Computed values

1. Na₂MoF₆ (No. 162), +0.75% biaxial strain in the (10-10) plane: HSE theoretical energy band gap 2.27 eV
2. Cd₄Hg₃S₆Se (No. 160): PET-MAD-S 1.6 (machine-learned potential) (remark: without LO-TO splitting) highest optical phonon frequency at Γ 293 1/cm
3. Nb₂MoNi (No. 123): PET-OMat-S (machine-learned potential) Voigt–Reuss–Hill shear modulus 54.33 GPa, Young's modulus (Voigt–Reuss–Hill average) 148.8 GPa, elastic tensor component C11 287.9 GPa, elastic tensor component C12 161.8 GPa, elastic tensor component C13 132.6 GPa, elastic tensor component C33 277.9 GPa
4. CaHfO₃ (No. 194): r²SCAN electron effective mass 0.58 m0
5. BaFeRhO₆ (No. 149): r²SCAN (remark: doubtful) lowest q = 0 optical phonon frequency ν_opt (minus sign if imaginary) 89.55 1/cm
6. AuGaTe₂ (No. 140): GGA-PBEsol enthalpy of formation 0.11 eV per atom
7. TaNb₃Pd₂Si₄ (No. 8): HSE atomic volume 15.0 A^3/atom
8. Rb₄ZnCdGeSn (No. 8), Cm order with 67% unlike pairs: GGA-PBEsol theoretical energy band gap 0.30 eV
9. In₂TeO₆ (No. 64): revM11 theoretical energy band gap 6.52 eV
10. FeIn₃ (No. 136): HSE (remark: doubtful: a missing or small moment may come from starting with too little spin, or none) elastic tensor component C33 120.8 GPa, elastic tensor component C44 68.08 GPa
11. BaHgGe (No. 194): SCAN (remark: doubtful) near-Fermi-level density of states (DOS, window half-width ≈ 0.2 eV) 0.137 states/eV per atom
12. CsAuHgSe₂ (No. 67), on the lattice of CsAuHgS2: DD-RSH-CAM theoretical energy band gap 2.49 eV
13. ZrTiSi (No. 62): SOGGA atomic volume 17.1 A^3/atom
14. Ba₂InO₄ (No. 139): r2SCAN+D4 enthalpy of formation -2.31 eV per atom
15. Cu₅Ag₄ (No. 87): GGA-PBEsol atomic volume 13.9 A^3/atom
16. In₅AlP₄Bi₂ (No. 156): MS0 near-Fermi-level density of states (DOS, window half-width ≈ 0.4 eV) 0.153 states/eV per atom
17. C₁₂H₁₀Cl₂HgN₂O₄ (No. 2): HSE06+D3(BJ) theoretical lowest direct bandgap 3.421 eV
18. Zn₇Se₆Te (No. 160): Stillinger-Weber (force field) elastic tensor component C44 24.33 GPa, polycrystalline Poisson's ratio ν (Hill average) 0.314, vL (polycrystal) 4.619 km s⁻¹, polycrystalline transverse sound velocity 2.404 km s⁻¹, Debye temperature from elastic wave velocities 278.9 K
19. KSbI₄ (No. 12): SevenNet-0+D3(BJ) (machine-learned potential) enthalpy of formation -1.04 eV per atom
20. V₃Re₅ (No. 123): MGGAC R(589 nm) 50.65 %, refractive index at 589 nm 4.216, k (589 nm) 2.639, refractive index at 193 nm 0.999, k (193 nm) 3.102
21. SrPbSCl₂ (No. 10): r2SCAN+rVV10 hole effective mass mh* harmonically averaged over directions 1.875 m0
22. Cu₂HgGeS₂Te₂ (No. 42): HSE (remark: doubtful: it includes the strain energy of another functional's geometry) enthalpy of formation -0.26 eV per atom
23. L12 FePt3 (Pm-3m), +1.6% uniaxial strain along [111]: WC (remark: not the ground state) near-Fermi-level density of states (DOS, window half-width ≈ 0.2 eV) 1.154 states/eV per atom, avg. Fermi velocity vF 3.026 10⁵ m/s, DOS spin polarization near EF -40.10 %, largest on-site spin moment 3.188 μB [expt.: unstrained FePt3 (Pm-3m): ordered moment = 3.3 μB (for Fe, neutron diffraction)]
24. CrV₂CN₂ (No. 69), +1% biaxial strain in the (001) plane, other dimensions held: GGA-PBEsol near-Fermi-level density of states (DOS, window half-width ≈ 0.4 eV) 0.742 states/eV per atom, largest on-site spin moment 1.283 μB, strain energy 4.131 meV per atom, average in-plane stress (tensile positive) 7.773 GPa
25. Cs₂Rb₂TeSe (No. 39): GGA-PBEsol (remark: doubtful: it relaxed to a cell whose proportions differ from the given one's by over 8%) enthalpy of formation -1.03 eV per atom
26. VCl₃ (No. 148): TPSS net magnetic moment μ 0.50 μ_B/atom
27. CaMgCu2P2 (P-3m1): optPBE-vdW near-Fermi-level density of states (DOS, window half-width ≈ 0.2 eV) 0.065 states/eV per atom
28. PF₃ (No. 40): HSE06+D3 (remark: doubtful: two programs disagree under rev-vdW-DF2) atomic volume 18.2 A^3/atom
29. Fe₂Ni (No. 71): r²SCAN (remark: doubtful: it relaxed to a cell whose proportions differ from the given one's by over 8%) near-Fermi-level density of states (DOS, window half-width ≈ 0.2 eV) 0.550 states/eV per atom, avg. Fermi velocity vF 4.483 10⁵ m/s, DOS spin polarization near EF -54.02 %, largest on-site spin moment 2.911 μB
30. HfNi8 (I4/mmm): GGA-PBEsol net magnetic moment μ 0.21 μ_B/atom
31. Li2LaSbTe3S (Pm): rVV10 atomic volume 28.9 A^3/atom
32. LiAgAl₂Sn₂Se₈ (No. 44): r²SCAN lattice constant a 7.646 Å, b 7.912 Å, cell length c 10.95 Å, mass density 5.206 g/cc, ⟨dNN⟩ 2.578 Å, minimum first-shell coordination distance d_min of Ag 2.552 Å